As measured, AlNb3 (Pm-3n) has a bulk modulus of 177 GPa (powder). Within DFT-r2SCAN, AlNb3 in #123 is found to have a bulk modulus of 165 GPa.